HSE06@PBE gives ordered W0.5Mo0.5S0.25Te1.75 (space group No. 6) a calculated VBM–CBM gap of 1.13 eV.
DFT (PBEsol) gives ordered PbZr0.5Ti0.5O3 (space group No. 99) (biaxially strained by -3% in the (001) plane) an electron effective mass of 0.84 mₑ.
DFT (PBEsol) predicts that barium zinc oxysulfide (space group No. 63) (+3.6% biaxial (100) strain at constant perpendicular cell length) has an elastic strain energy of 20.61 meV per atom and an average in-plane stress (tensile positive) of 4.854 GPa.
DFT (PBE) gives orthorhombic tridymite (SiO2) (space group C2221) a mean atomic volume of 15.7 A^3/atom. As measured, SiO2 (C2221) has a volume of 15.08 Å³/atom (diffraction).